DFT results

BiTaO4 in P-1 by HSE -> calculated band gap 4.17 eV [expt.: band gap 3.06 eV (powder, UV-vis diffuse reflectance)]